Volume, by material and method

Rb2Th(AsO4)2 (P21/c). Calculations give 16.05 Å³/atom with DFT (r2SCAN) and 15.68 Å³/atom with r2SCAN+rVV10. In the lab it is 15.96 Å³/atom (293 K, diffraction).

K2SnSi3O9 (P63/m). Calculations give 13.7 Å³/atom with DFT (r2SCAN). Measurements give 13.75 Å³/atom (diffraction).

C14 Laves phase KPb2. Calculations give 36.68 Å³/atom with DFT-PBE and 35.25 Å³/atom with DFT (r2SCAN). In the lab it is 34.44 Å³/atom (diffraction).

SrLuCuS3 (Cmcm). Calculations give 21.05 Å³/atom with DFT (r2SCAN), 19.59 Å³/atom with DFT (LDA) and 21.24 Å³/atom with hybrid DFT (HSE06). Experiment gives 21.15 Å³/atom (298 K, diffraction).

C8H10N2 (P21/c). Calculations give 8.84 Å³/atom with PET-MAD-S 1.6+D3(BJ) (machine-learned potential), 8.87 Å³/atom with HSE06+D3(BJ) and 8.336 Å³/atom with r2SCAN+rVV10. Measurements give 9.35 Å³/atom (295 K, diffraction).

K3FeO2 (P41212). Calculations give 22.18 Å³/atom with DFT (r2SCAN). Measurements give 21.39 Å³/atom (diffraction).

C12H28N4O2P2 (P-1). Calculations give 8.46 Å³/atom with r2SCAN+rVV10. Measurements give 9.15 Å³/atom (diffraction).

Sc2Ir5SiB2 (P4/mbm). Calculations give 13.33 Å³/atom with DFT-PBE and 13.12 Å³/atom with DFT (r2SCAN). Measurements give 13.06 Å³/atom (diffraction).

Eu(SCN)2 (C2/c). Calculations give 18.44 Å³/atom with DFT (r2SCAN). Experiment gives 18.84 Å³/atom (diffraction).

Li2Co(PO4)F (Pnma). Calculations give 10.01 Å³/atom with r2SCAN+U and 9.89 Å³/atom with r2SCAN+U+rVV10. Measurements give 10.08 Å³/atom (293 K, diffraction).

CsSmSiS4 (P212121). Calculations give 26.94 Å³/atom with r2SCAN+rVV10, 27.84 Å³/atom with DFT (r2SCAN) and 28.18 Å³/atom with hybrid DFT (HSE06). Measurements give 27.34 Å³/atom (diffraction).

Gd3Cu4Sn4 (Immm). Calculations give 20.91 Å³/atom with DFT (r2SCAN). Experiment gives 20.82 Å³/atom (diffraction).

AgHg2AsO4 (Pbam). Calculations give 16.62 Å³/atom with DFT (r2SCAN). Measurements give 16.38 Å³/atom (diffraction).

NbBr5 (P-1). Calculations give 40.82 Å³/atom with DFT-PBE, 39.83 Å³/atom with hybrid DFT (HSE06) and 27.9 Å³/atom with DFT (LDA). In the lab it is 30.28 Å³/atom (215 K, diffraction).

Rb5GeP3 (Pnma). Calculations give 32.29 Å³/atom with r2SCAN+rVV10. Measurements give 33.04 Å³/atom (diffraction).

LiCa2Mn2Si5O14(OH) (P-1). Calculations give 11.37 Å³/atom with r2SCAN+U. Experiment gives 11.24 Å³/atom (293 K, diffraction).